tetragonal KRbAl2Si2 (P4mm); LDA; formation energy -0.13 eV atom⁻¹
tetragonal CaCo2Si2 (I4/mmm), -1.2% biaxial strain in the (001) plane; LDA; DOS near E_F (about ±0.2 eV) 0.412 states/eV per atom; strain-induced change in total energy 3.733 meV atom⁻¹; ⟨σ_∥⟩ (tension positive) -3.459 GPa
Ga4AlN4Sb (Imm2); r2SCAN; atomic volume 13.5 Å³/atom
SnGe6Si (R3m); r2SCAN (remark: without LO-TO splitting); highest Γ-point phonon frequency 386 cm^-1
monoclinic CaCdAl8O14 (C2); PBE0; Debye characteristic temperature from elastic data 562.0 K
Ba2Zn4AlGaSn2 (Amm2); optB88-vdW (remark: doubtful: it includes the strain energy of another functional's geometry); mixing energy relative to BaZn2AlSn and BaZn2GaSn in the I4mm structure 0.598 meV atom⁻¹
orthorhombic Co6Zn3Si2Ge (Cmmm); MS2 (remark: doubtful: it includes the strain energy of another functional's geometry); mixing energy relative to Co2ZnSi and Co2ZnGe in the P4/mmm structure 8.908 meV atom⁻¹
tetragonal AgAuInBS4 (I-4); r2SCAN (remark: doubtful: the cell and its end members may not have kept one structure); mixing energy relative to Ag2InBS4 and Au2InBS4 in the I-4 structure -2.685 meV atom⁻¹
trigonal IrAg2CuAl4 (P3m1), +0.8% uniaxial strain along [11-20]; PET-MAD-S 1.6 (machine-learned potential); lowest zone-centre optic mode frequency (negative when imaginary) 42.87 cm^-1
Ge3Si (R3m), +2% biaxial strain in the (0001) plane; evGW0@r2SCAN; calculated minimum direct band gap 0.649 eV
monoclinic Zn5S3Te2 (C2), +3% uniaxial strain along [010]; HSE06; atomic volume 23.4 Å³/atom
orthorhombic Mg3La3Cu2AuZn3 (Imm2); BEEF-vdW; atomic volume 22.4 Å³/atom
hexagonal Hf2GeN (P6_3/mmc), +2.4% biaxial strain in the (0001) plane; LDA; atomic volume 14.9 Å³/atom
tetragonal HfTaMg2 (P4/mmm); PET-OMat-S (machine-learned potential) (remark: without LO-TO splitting); highest Γ-point phonon frequency 290 cm^-1
tetragonal ZnGa2GeN4 (I-42m); HSE06; calculated bandgap energy 2.99 eV [lab value: ZnGa2GeN4 (alloy, P63mc): band gap = 3.02 eV]
hexagonal MoNiGe (P-6m2); PBEsol (remark: without LO-TO splitting); highest Γ-point phonon frequency 286 cm^-1